Calculated properties

We ran HSE on rhombohedral manganese bismuth telluride (space group R-3m) and found that its unit cell dimension a is 4.335 Å and its c lattice constant is 42.821 Å. Experiment gives it a = 4.309, c = 40.679 Å (10 K, neutron powder diffraction).

When Ba2NiWO6 (space group Fm-3m) is calculated with PBE+D3, the unit cell dimension a is 8.070 Å. Experiment gives it a = 8.06 Å (powder, diffraction).

When tetragonal manganese germanium diarsenide (space group I-42d) is calculated with revPBE+D3, the unit cell dimension a is 5.729 Å and the c lattice constant is 10.812 Å.

We ran r²SCAN-L on 413 MAX phase AlTi4N3 and found that its unit cell dimension a is 2.981 Å and its c lattice constant is 23.384 Å. Measurements on it find a = 2.988, c = 23.372 Å (413 MAX phase).

When SrO2 (space group I4/mmm) is calculated with HSE06+D3, the unit cell dimension a is 3.503 Å and the c lattice constant is 6.581 Å. Measurements on it find a = 3.568, c = 6.616 Å (tetragonal).

We ran r²SCAN+D3 on cubic thallium vanadium sulfide (space group I-43m) and found that its unit cell dimension a is 7.515 Å. As measured, Tl3VS4 (I-43m) has a = 7.497 Å (cubic).

We ran LAK on cubic wolfram (space group Im-3m) and found that its unit cell dimension a is 3.200 Å. Experimentally, it has a = 3.16 Å (powder, Debye-Scherrer X-ray diffraction).

When monoclinic Na2CdGe2S6 (space group Cc) is calculated with r²SCAN, the unit cell dimension a is 7.348 Å, the lattice constant b is 12.710 Å, the c lattice constant is 11.671 Å and the angle between the a and c axes is 98.78 deg.